Calculated properties

PBE run on 4H-SiC, neutral C-site vacancy (VC) (site 1 of 2), 32-atom cell finished: average displacement of first-nearest-neighbor atoms away from the defect site = 0.035 Å, displacement d_max of the most displaced host atom = 0.060 Å
PBEsol run on hexagonal TiB2 finished: V/N = 8.4 Å3/atom; vs observed: volume = 8.55 Å³/atom (diffraction)
PBEsol run on wurtzite MgTe finished: V/N = 33.4 Å3/atom; vs observed: volume = 33.00 Å³/atom (diffraction)
PBE run on ordered Si0.75Ge0.25O2 (P3, no. 143) finished: V/N = 16.7 Å3/atom
PW91 run on SnGe3 (P3m1), neutral Ge vacancy (site 3 of 6), 32-atom cell, Sn-rich (remark: doubtful: it includes the strain energy of another functional's geometry) finished: defect formation energy = 0.48 eV
PBE run on Hf2TiWSi8 (C222, no. 21), neutral interstitial C atom (C_i), 24-atom cell, from the pure elements finished: defect formation energy = 2.46 eV
PBE run on Nb2VN3 (P-6m2, no. 187), neutral vanadium-site vacancy (v_V), 24-atom cell, from the pure elements finished: defect formation energy = 4.02 eV
PBE run on PdNiSi2(010) surface (Pmc2_1, no. 26), 11.7 Å film finished: vacuum work function = 4.29 eV
PBEsol run on ordered Mg0.75Zn0.25S (Cmmm, no. 65) finished: average electronic part of the relative permittivity = 6.376
PBE+D3(BJ) run on ordered W0.25Mo0.75S1.5Se0.5 (P-6m2, no. 187), neutral S-site vacancy (VS) (site 2 of 3), 36-atom cell finished: average displacement of first-nearest-neighbor atoms away from the defect site = 0.000 Å, displacement d_max of the most displaced host atom = 0.074 Å
PBE run on ordered In0.75Al0.25N(11-20) surface (P3m1, no. 156), 5.1 Å film finished: VBM depth below vacuum = 5.15 eV
HSE06+D3(BJ)-ATM run on ordered Al0.25Ga0.75P0.25As0.5Sb0.25 (Cm, no. 8) finished: calculated electronic band gap = 0.94 eV
PBE run on ordered Hf0.5Zr0.5(11-20) surface (P-6m2, no. 187), 7.9 Å film finished: vacuum work function = 3.11 eV
WC run on Cr (Im-3m), (111) surface, 6.5 Å film finished: calculated electronic band gap = 0.00 eV; vs observed: bulk Cr (Im-3m): band gap = 0 eV (a metal, no gap)
PBE+D3 run on zircon-type LuPO4(110) surface, 9.6 Å film finished: VBM depth below vacuum = 7.32 eV
SevenNet-0 (machine-learned potential) run on ordered Ga0.5In0.5Sb (P3m1, no. 156) finished: V/N = 33.3 Å3/atom
PBE run on GeSiN2O(010) surface (Cm, no. 8), 7.5 Å film finished: conduction band minimum below the vacuum level = 4.92 eV
PBEsol run on ScTaC2(11-20) surface (R-3m, no. 166), 9.5 Å film finished: vacuum work function = 3.70 eV
PBEsol run on MnCoSn(11-20) surface (P6_3/mmc, no. 194), 6.4 Å film finished: vacuum work function = 4.58 eV
PBEsol run on ZrAs2 (Pnma, no. 62) finished: V/N = 18.7 Å3/atom; vs observed: volume = 18.87 Å³/atom (diffraction)
r²SCAN+D3(BJ) run on BiSeI (Pnma), neutral I vacancy, 24-atom cell, from the pure elements finished: defect formation energy = 2.46 eV
PBEsol run on YTaMoW3 (R3m, no. 160) finished: V/N = 18.1 Å3/atom
PW91 run on ordered Ta0.5Nb0.5C (R-3m, no. 166), neutral Ta-site vacancy (VTa), 28-atom cell, from the pure elements (remark: doubtful: it includes the strain energy of another functional's geometry) finished: defect formation energy = 3.95 eV
PBEsol run on Sc4In3N7 (Cm, no. 8), neutral N-site vacancy (VN) (site 7 of 7), 42-atom cell, from the pure elements finished: defect formation energy = 2.36 eV
PBE run on ordered Ta0.5Nb0.5N (Pmm2, no. 25), O incorporated on the N sublattice (ON) (site 2 of 4), 1 in 12 finished: density of electronic states g(E) within roughly 0.4 eV on either side of the Fermi level = 0.104 states/eV per atom
LDA run on CdZn5Te2SSe3 (Cm, no. 8) finished: volumetric mass density = 5.602 g/cm³, avg. NN distance r_NN = 2.428 Å, unit-cell parameter a = 20.15 Å, lattice constant b = 4.055 Å, lattice parameter c = 7.038 Å, cell angle beta (conventional cell) = 96.60 deg
PBE run on BaCaPt3O8 (R3m, no. 160) finished: bulk modulus B_0 = 108 GPa
optB88-vdW run on ordered WS0.5Se0.5Te (P3m1, no. 156), neutral W-site vacancy (VW) (next to 3 S and 3 Te), 24-atom cell, from the pure elements (remark: doubtful: it includes the strain energy of another functional's geometry) finished: defect formation energy = 2.62 eV
PBEsol run on ZnNi3TiSiO8 (R3m, no. 160) finished: direction-averaged hole mass m_h (harmonic mean) = 1.555 m_0, polycrystalline shear modulus in the Voigt-Reuss-Hill approximation = 67.59 GPa, Young's modulus E in the Hill approximation = 182.5 GPa, ω_max(Γ) of the simulation cell = 761.5 1/cm, highest spin moment of any atom = 1.514 μ_B, formation energy referenced to the F-43m phases of Ni4TiSiO8 and Zn4TiSiO8 = 0.793 meV atom⁻¹
rev-vdW-DF2 run on ordered Na0.5Li0.5NbO3 (R3, no. 146), neutral Nb-on-Na antisite defect (NbNa), 40-atom cell finished: calculated max. energy gap near E_F = 2.346 eV, calculated energy of the lowest unoccupied state relative to the highest occupied state = 0.000 eV
PBEsol run on Hf2PbSiO8 (I-4m2, no. 119) finished: direction-averaged hole mass m_h (harmonic mean) = 1.460 m_0
bond-order (force field) run on ZnCdTe2 (P-4m2) finished: V/N = 30.6 Å3/atom